Compound & Symmetry & System & Method & Atomic volume [Å3/atom] & experiment \\
\hline
tetragonal CaIr2SiGe & I4mm & - & DFT (r2SCAN) & 17.3 & - \\
hexagonal TiAg & P-6m2 & superlattice with 3/3 periodicity & PET-OMat-S (machine-learned potential) & 17.6 & TiAg (P4/mmm): volume = 17.17 Å³/atom (diffraction) \\